First-principles data

Cu4PtCo3 (P2/m), (001) biaxial strain, ε = -0.8% | r2SCAN | longest distance from Pt to its first shell of neighbours 2.620 Å | strain normal to the (001) plane 1.313 %
Al2SbP (I-42d) | TASK | onset of strong absorption (10 per μm) 3.424 eV | reflectance at 589 nm 23.71 % | refractive index at 589 nm 2.898 | extinction coefficient at 589 nm 0.028 | refractive index at 193 nm 1.727 | extinction coefficient at 193 nm 2.824
AgPd4Mo (Pmmm), (010) biaxial strain, ε = +2.4% | HSE06 | density of states within about 0.2 eV of the Fermi level 0.397 states/eV per atom
Ir5Co (Amm2), spins up-down-up-down | PBEsol | calculated band gap 0.00 eV
InLiCs2Cl6 (Fm-3m) | PBEsol | lattice constant a 10.21 Å | density 3.741 g/cm³ | mean distance to the nearest neighbour 2.746 Å
CuCa2O3 (Immm), under 10 GPa pressure | r2SCAN | lattice constant a 3.129 Å | lattice constant b 3.716 Å | lattice constant c 11.90 Å | density 4.600 g/cm³ | mean distance to the nearest neighbour 2.010 Å | shortest distance from Ca to its first shell of neighbours 2.257 Å [lab value: CuCa2O3 (Immm): a = 3.259, b = 3.779, c = 12.239 Å (diffraction, on the paper's own axes); CuCa2O3 (Immm) at ambient pressure: density = 4.21 g/cm³ (single crystal, X-ray density)]
BiGaMg2O6 (R3) | MACE-MPA-0 (machine-learned potential) | lowest optical phonon at the zone centre (negative if imaginary) 160.3 cm⁻¹
MgGeP2 (I-42d) | PBEsol+D3 | hole mass (harmonic mean over directions) 0.276 m_e
GaAlIn3P2As3 (Pm), -2.4% [001] uniaxial strain | Hartree-Fock | calculated smallest direct gap 6.734 eV
CoPtSr2Si2 (P-4m2), (001) biaxial strain, ε = +1.6% | LDA | calculated band gap 0.00 eV
monoclinic Co2Na2TeO6 | r2SCAN (remark: doubtful: the cells may differ in a second way, such as a distortion that only some of them made, so their differences needn't come from the stated change) | density 5.002 g/cm³ | lattice constant a 5.486 Å | lattice constant b 8.645 Å | lattice constant c 5.720 Å [lab value: a = 5.332, b = 9.208, c = 5.807 Å (295 K, powder X-ray Rietveld refinement, on the paper's own axes)]
K3Ca2F7 (I4/mmm) | r2SCAN | mean electron effective mass 0.58 electron masses
VNb2ZrN4 (P2/m), spin polarization neglected | AM05 | density of states within about 0.4 eV of the Fermi level 0.591 states/eV per atom
TiTaMoCo (F-43m) | MACE-MPA-0 (machine-learned potential) | bulk modulus 207 GPa
GaPdNb6 (P3) | MACE-MPA-0 (machine-learned potential) | bulk modulus 146 GPa
Bi2Se2Te (R3m), (0001) biaxial strain, ε = +2% | GW (G₀W₀@PBE) | calculated smallest direct gap 0.525 eV [lab value: unstrained Bi2Se2Te (alloy, R-3m): band gap = 0.25 eV (ARPES at 10-80 K)]
La5Sn2O12 (C2/m) | r2SCAN+rVV10 | formation energy -3.08 eV per atom
delta-WN (P-6m2) | rev-vdW-DF2 | density of states within about 0.2 eV of the Fermi level 0.515 states/eV per atom | mean Fermi velocity 7.046 10⁵ m/s
Zn3Sn3SeTe5 (P2/m) | PBEsol | density of states within about 0.4 eV of the Fermi level 0.286 states/eV per atom
CrFCl2 (Immm) | TM (remark: doubtful: it includes the strain energy of another functional's geometry) | formation energy -1.78 eV per atom
Pt2NbSe3Te3 (Cm) | rev-vdW-DF2 | volume 24.6 Å³ per atom
ScCs3F6 (Fm-3m) | DD-PBE0 | onset of strong absorption (10 per μm) 11.85 eV | reflectance at 589 nm 3.029 % | refractive index at 589 nm 1.421 | extinction coefficient at 589 nm 0.000 | refractive index at 193 nm 1.476 | extinction coefficient at 193 nm 0.000
NbTa4CrB6 (P2/m) | MS1 | calculated band gap 0.00 eV
LaNi2Ga (P63/mmc) | HSE06 | elastic constant C33 111.2 GPa | elastic constant C44 19.35 GPa | Poisson's ratio (Hill average) 0.345 | longitudinal speed of sound in a polycrystal 4.177 km/s | transverse speed of sound in a polycrystal 2.031 km/s | elastic Debye temperature 258.5 K